HfPd4Al5 (P4/mmm, tetragonal)
functional: r2SCAN
volume: 15.1 Å³ per atom

Pt2AlSi (P4mm, tetragonal)
functional: r2SCAN
volume: 14.7 Å³ per atom

Ca4Ag2Sn (R-3m)
functional: r2SCAN
volume: 28.9 Å³ per atom

Tl2U2HfSe6 (C2/m, monoclinic)
functional: r²SCAN+rVV10
volume: 30.4 Å³ per atom

Bi2MgCoO6 (P2_1/c, monoclinic)
functional: r²SCAN+U
volume: 11.3 Å³ per atom

Na2HgPtI6 (P1, triclinic)
functional: r²SCAN+rVV10
volume: 36.1 Å³ per atom

NaPbIn2Br6 (R3, rhombohedral)
functional: r²SCAN+rVV10
volume: 33.9 Å³ per atom

Mo6GaGe (Pm-3)
functional: r2SCAN
volume: 15.0 Å³ per atom

Sc6Pt13In4 (Im-3m, cubic)
functional: r2SCAN
volume: 18.4 Å³ per atom

HfTi2NiPd3As4 (Pm, monoclinic)
functional: r2SCAN
volume: 16.6 Å³ per atom

Na2SrUBr8 (P2/m, monoclinic)
functional: r²SCAN+U
volume: 35.1 Å³ per atom

Sc11Pt4In9 (Cmmm, orthorhombic)
functional: r2SCAN
volume: 21.0 Å³ per atom

K2AcIrO6 (C2/m)
functional: r2SCAN
volume: 16.1 Å³ per atom

Zr6VAs2 (P-62m, hexagonal)
functional: r2SCAN
volume: 20.0 Å³ per atom

C10H14B2CdCl4N2O4 (P-1, triclinic)
functional: r²SCAN+rVV10
volume: 10.9 Å³ per atom
experimental value: volume = 11.19 Å³/atom (173 K, diffraction)

NbSbF10 (P-1)
functional: r²SCAN+rVV10
volume: 14.2 Å³ per atom
experimental value: volume = 15.69 Å³/atom (diffraction)

Ce4ThO9 (I-4, tetragonal)
functional: r²SCAN+U
volume: 15.2 Å³ per atom

Mg4PtAu (R-3m, rhombohedral)
functional: r2SCAN
volume: 21.0 Å³ per atom

Ta2VGa2 (P4/mbm, tetragonal)
functional: r2SCAN
volume: 15.7 Å³ per atom

LaRhC2 (Cc)
functional: r2SCAN
volume: 15.2 Å³ per atom

W2Ru3Ga (P4/mmm, tetragonal)
functional: r2SCAN
volume: 14.3 Å³ per atom

Ba2CaAu (P4mm, tetragonal)
functional: r2SCAN
volume: 41.6 Å³ per atom

SrY2Si2S8 (Cc)
functional: r2SCAN
volume: 23.1 Å³ per atom

FeMoF5 (C2/c, monoclinic)
functional: r²SCAN+U
volume: 14.5 Å³ per atom

ZrCo4Pt (F-43m, cubic)
functional: r2SCAN
volume: 13.1 Å³ per atom

Y4Pd12Cu (Im-3m, cubic)
functional: r2SCAN
volume: 17.3 Å³ per atom

YScIn2 (Fm-3m)
functional: r2SCAN
volume: 24.4 Å³ per atom

Mg2PuIrO8 (Cmmm, orthorhombic)
functional: r2SCAN
volume: 11.5 Å³ per atom

Ca2Pd3Sn (R-3m, rhombohedral)
functional: r2SCAN
volume: 20.3 Å³ per atom

CrFe7 (I4/mmm, tetragonal)
functional: r2SCAN
volume: 11.8 Å³ per atom

Ti5Rh2In4 (Pbam)
functional: r2SCAN
volume: 17.8 Å³ per atom

AgAu3 (P6_3/mmc, hexagonal)
functional: r2SCAN
volume: 17.5 Å³ per atom